Simulation summary

BEEF-vdW gives Li<sub>2</sub>HgGeS<sub>2</sub>Se<sub>2</sub> (No. 42) (on the lattice of Li2HgSiS2Se2) a calculated smallest direct gap of 1.198 eV.
r2SCAN meta-GGA gives Zn<sub>2</sub>STe (No. 160) a calculated smallest direct gap of 0.760 eV.
PBEsol+U+SOC gives UAg2F8 (I4/mmm) a calculated smallest direct gap of 1.291 eV.
GGA-PBEsol predicts that La2NTeF (C2/m) has a calculated smallest direct gap of 1.618 eV.
Experiment gives Ca3GeO (Imma) an optical gap of 0.8 eV (from a Tauc plot for a direct gap, at room temperature, by diffuse reflectance, on a pressed powder). HSE06 hybrid DFT gives Ca<sub>3</sub>GeO (No. 74) (+2.25% uniaxial strain along [010], other dimensions held) a calculated smallest direct gap of 0.550 eV, an E<sub>strained</sub> − E<sub>unstrained</sub> of 4.055 meV per atom and a uniaxial normal stress (compression negative) of 2.634 GPa.
HSEsol predicts that AsSeCl (No. 11) has a calculated smallest direct gap of 1.625 eV and a 50th-percentile optical transition energy of 4.281 eV.
evGW@r2SCAN gives SrCu<sub>2</sub>TiS<sub>4</sub> (No. 23) (at 3 GPa) a calculated smallest direct gap of 1.194 eV.
BLYP gives Sr<sub>2</sub>Ca<sub>2</sub>Mg<sub>2</sub>P<sub>2</sub>BiSb (No. 8) a calculated smallest direct gap of 0.943 eV.